Simulation summary

compound  symmetry  case  lab value  theory  result
Sr9P5N12  C2/m  -  -  r2SCAN, on the structure from HSE06  electronic contribution to the dielectric constant (r2SCAN) 5.07
rhombohedral MoSi3N4F4  R3m  -  -  r2SCAN+rVV10  volume per atom 12.7 Å³/atom
tetragonal TiF4  I4/mmm  NM calculation  -  r2SCAN+U  volume per atom 12.2 Å³/atom
tetragonal Ba3Pb2Bi2O12  P4/mmm  -  -  r²SCAN  magnetic moment per atom 0.00 μB per atom
orthorhombic AgBiSBr2  Cmcm  -  -  r2SCAN+rVV10  magnetic moment per atom 0.00 μB per atom
NaV2O4  Pnma  -  -  r2SCANh  maximum local moment m_max 1.44 μ_B; saturation magnetisation μ_0M_s 0.00 T
rhombohedral TaW6Os2Ga  R3m  -  -  r²SCAN  volume per atom 15.5 Å³/atom
orthorhombic ZnRhF7  Imma  species: F2  -  GGA-PBE  decomposition energy per F2 released 1.91 eV per molecule; first-stage gravimetric F2 release capacity 6.3 %
LaCo5  Cmmm  -  -  r²SCAN  formation enthalpy 0.04 eV/atom
monoclinic W2O2Te3Se4Cl8  Cc  -  volume 25.97 Å³/atom (diffraction)  r2SCAN+rVV10  volume per atom 25.7 Å³/atom
triclinic Si2Br5  P-1  -  -  r2SCAN+D4  magnetic moment per atom 0.00 μB per atom
BiCd4O(BO3)3  Cm  -  -  r²SCAN  decomposition energy per O2 released 4.35 eV per molecule; first-stage gravimetric O2 release capacity 1.7 %
CaPbCdCl6  P-6  -  -  r2SCAN+rVV10  magnetic moment per atom 0.00 μB per atom
tetragonal BaFe2Se4  I4/m  -  -  r²SCAN  elastic shear modulus 13 GPa; E 35 GPa
ZrSiSb  Pnma  -  -  r²SCAN  mass density 6.48 g/cm3; energy relative to the most stable decomposition products 59 meV per atom; cohesion energy 4.90 eV/atom; DOS at the Fermi level 0.37 per eV per atom
tetragonal K4BeP2  I4/mmm  -  K4BeP2 (R-3m): volume 32.36 Å³/atom (diffraction)  r2SCAN+rVV10  volume per atom 36.2 Å³/atom